{"compound": "ScAlO3 perovskite(001) surface", "space_group": "Pnma", "system": "7.4 Å thick", "method": "PBEsol", "electron affinity χ [eV]": 2.81}
{"compound": "CsRb2TaO8", "space_group": "I-42m", "method": "r²SCAN", "incompressibility [GPa]": 33}
{"compound": "Sc5InN6", "space_group": "P-3m1", "system": "neutral Sc vacancy (site 1 of 3), 36-atom cell, from the pure elements", "method": "PBEsol", "remark": "doubtful", "defect formation enthalpy ΔH_f [eV]": 9.45}
{"compound": "Na2NiO2", "space_group": "Immm", "system": "neutral Na-on-Ni antisite, 35-atom cell, from the pure elements", "method": "AM05", "remark": "doubtful: it includes the strain energy of another functional's geometry", "defect formation enthalpy ΔH_f [eV]": 0.16}
{"compound": "TaWMo", "space_group": "Amm2", "system": "(010) surface, 9.0 Å film", "method": "WC", "remark": "doubtful: the k-mesh, or the interpolation on it, may be too coarse", "N(E) within ~0.2 eV of E_F [states/eV per atom]": 0.695}
{"compound": "AgInGe2O6(11-20) surface", "space_group": "R-3", "system": "5.2 Å thick", "method": "PBEsol", "surface energy [J m-2]": 0.53}
{"compound": "NbSeSBr2", "space_group": "P-1", "system": "two-dimensional structure, 1L", "method": "LDA", "electron affinity χ [eV]": 3.88}
{"compound": "Hf2S", "space_group": "P63/mmc", "system": "(10-10) surface, 11.7 Å film", "method": "PBE", "electron work function [eV]": 3.93}
{"compound": "ordered PtS0.5Se1.5", "space_group": "P3m1", "system": "antimony incorporated on the selenium sublattice (site 3 of 3), x_Sb = 3.7%", "method": "PBE+D3(BJ)", "remark": "doubtful: the average over energy may be far from the value at the Fermi level itself, and can even change the other way", "N(E) within ~0.4 eV of E_F [states/eV per atom]": 0.228}
{"compound": "TiGeSi", "space_group": "Fdd2", "system": "(010) surface, 6.5 Å film", "method": "PBEsol", "nearest-neighbor distance averaged over all atoms [Å]": 2.595, "separation of the film's two opposite outermost atomic planes [Å]": 4.545, "separation of the closest pair of atoms [Å]": 2.560}
{"compound": "full-Heusler MnCo2Si(110) surface", "system": "7.8 Å thick", "method": "PBE", "electron work function [eV]": 4.79}
{"compound": "Bi2TeSSe", "system": "sheet", "method": "HSE06", "remark": "doubtful: it includes the strain energy of another functional's geometry", "alloy formation energy referenced to the corresponding Bi2Te2Se and Bi2S2Se sheets [meV per atom]": 32.98}
{"compound": "Sc2InAl2N5", "space_group": "R-3m", "method": "PBEsol", "incompressibility [GPa]": 220}
{"compound": "Mn2FeNi", "space_group": "P4/mmm", "method": "MEAM (force field)", "remark": "without LO-TO splitting", "highest optical phonon frequency at Γ [1/cm]": 289}
{"compound": "ordered Ga0.6Al0.4N", "space_group": "Cm", "method": "PBEsol", "a-axis length [Å]": 10.44, "lattice parameter b [Å]": 3.149, "c lattice constant [Å]": 7.709, "angle β between the conventional lattice vectors a and c [deg]": 119.5}
{"compound": "Pb4Zr2TiSnO12", "space_group": "I4mm", "method": "PBEsol", "average volume per atom [Å^3/atom]": 13.7}
{"compound": "ordered Hf0.5Ti0.5O2(100) surface", "space_group": "Pmma", "system": "3.9 Å thick", "method": "HSE06", "electron affinity χ [eV]": 3.78}
{"compound": "Co6MoSi6(10-11) surface", "space_group": "P6/mmm", "system": "7.3 Å thick", "method": "PBE", "computed VBM–CBM gap [eV]": 0.00}
{"compound": "CrTaO4(110) surface", "space_group": "I41md", "system": "4.6 Å thick", "method": "PBEsol", "total magnetic moment per atom [μB per atom]": 0.50}
{"compound": "fcc Al", "lab value": "volume = 16.60 Å³/atom (diffraction)", "method": "optB88-vdW", "average volume per atom [Å^3/atom]": 16.6}
{"compound": "Tl2Ti2AsPSe10", "space_group": "Cm", "method": "AM05", "remark": "doubtful", "electron effective mass m* [m_e]": 0.85}
{"compound": "GeSiO4", "space_group": "Cmmm", "system": "(100) surface, 15.3 Å film", "method": "HSE06@PBE", "electron affinity χ [eV]": 4.97}
{"compound": "CoAg3", "space_group": "Pm-3m", "method": "r2SCAN+rVV10", "largest single-site spin moment (m_max) [μ_B]": 1.959}
{"compound": "HfSnO4", "space_group": "C2/m", "method": "PBEsol", "average volume per atom [Å^3/atom]": 13.8}
{"compound": "Ni2B", "space_group": "I4/mcm", "system": "neutral boron vacancy, 24 atoms/cell", "method": "r²SCAN", "N(E) within ~0.4 eV of E_F [states/eV per atom]": 0.709}
{"compound": "NiPt3GeSi3", "space_group": "Pm", "method": "PBE", "average volume per atom [Å^3/atom]": 15.0}
{"compound": "GaBN2", "space_group": "R3m", "system": "(11-20) surface, 7.2 Å film", "method": "HSE06@PBE", "computed VBM–CBM gap [eV]": 3.13}
{"compound": "TaWSe2Te2", "space_group": "P3m1", "method": "LDA", "N(E) within ~0.4 eV of E_F [states/eV per atom]": 0.427}
{"compound": "ordered AlP0.6Sb0.4", "space_group": "C2", "method": "MACE-MPA-0 (machine-learned potential)", "incompressibility [GPa]": 77}
{"compound": "Hf3ZrC2Si2", "space_group": "Pm", "method": "r²SCAN", "N(E) within ~0.4 eV of E_F [states/eV per atom]": 0.256}
{"compound": "BaCoNiAs2", "space_group": "I-4m2", "method": "PBE", "N(E) within ~0.2 eV of E_F [states/eV per atom]": 0.915, "spin polarisation of the electronic states near the Fermi level [%]": -14.21, "largest single-site spin moment (m_max) [μ_B]": 0.929}
{"compound": "CrO3", "space_group": "Ama2", "system": "chlorine incorporated on the oxygen sublattice (site 3 of 3), sublattice concentration 1/24", "method": "r2SCAN+rVV10", "a-axis length [Å]": 5.761, "lattice parameter b [Å]": 8.225, "c lattice constant [Å]": 4.822, "mean dopant–neighbour distance over the 2 closest atoms [Å]": 2.230, "relative variation of the volume per atom [%]": 3.998}